{"compound": "ordered Mg0.5Zn0.5O", "space_group": "P3m1, trigonal", "system": "point defect Y_Mg (site 1 of 3), 1 in 9", "method": "LDA", "calculated widest gap near the Fermi level [eV]": 1.366, "calculated gap between filled and empty levels [eV]": 0.000, "expt.": "Mg0.5Zn0.5O (alloy, P63mc): band gap = 4.5 eV (film)"}
{"compound": "Mg3ICl5", "space_group": "P31m", "system": "neutral Cu interstitial, 27-atom cell", "method": "HSE06", "calculated widest gap near the Fermi level [eV]": 2.660, "calculated gap between filled and empty levels [eV]": 1.248, "net spin moment of the cell [μB]": 1, "largest spin moment on one atom [μB]": 0.233}